DFT results

| crystal | space group | case | method | result | measured |
|---|---|---|---|---|---|
| Ho2Mg3Ga6Al9 | R-3m | - | r2SCAN | width of the hyperbolic energy window 0.00 eV; CIELAB chroma C*ab 1; color coordinate L* 91; CIE a* 0.00; b* color value (+ yellow, − blue) 0.0; smallest eigenvalue of the plasma frequency tensor 5.16 eV | - |
| SnCdRbCsTe4(1 1 0) slab | I222 | - | r2SCAN+rVV10 | valence band maximum below the vacuum level 3.40 eV | - |
| Ta2O5 | Pmmn | - | r2SCAN | mean atomic volume 13.8 A^3/atom | Ta2O5 (Pmmm): volume 12.73 Å³/atom (diffraction) |
| Ba3O2 | P4/nmm | spin-orbit: if heavy | r2SCAN with the coupling to phonons | r2SCAN electronic specific heat coefficient γ, including any spin-orbit correction 7.50 mJ/(mol K²) | - |
| ordered Hf0.25Zr0.75N | P3m1 | - | r2SCAN | density 8.67 g cm⁻³; E_compound − E_competing phases 155 meV/atom; atomization energy per atom 7.13 eV/atom; total DOS at the Fermi energy 0.20 per eV per atom | - |
| Be2Zn3S5(0 1 0) slab | Cm | - | r2SCAN | valence band maximum below the vacuum level 6.44 eV | - |
| Hg2HfDy | Fm-3m | - | r2SCAN | density 13.50 g cm⁻³; E_compound − E_competing phases 156 meV/atom; total DOS at the Fermi energy 0.39 per eV per atom | - |
| ordered RuGe0.4375Si0.5625 | R3 | temperature: 600, bands: hse06, doping: 19 | Boltzmann transport with scattering in proportion to the density of states (r2SCAN's bands fitted to HSE06's, with spin-orbit coupling) | n-type Seebeck coefficient S (10¹⁹ cm⁻³, 600 K, DOS-proportional scattering) -113 μV K⁻¹; thermopower at 600 K for 10¹⁹ cm⁻³ hole doping with a scattering rate proportional to the density of states 423 μV K⁻¹ | - |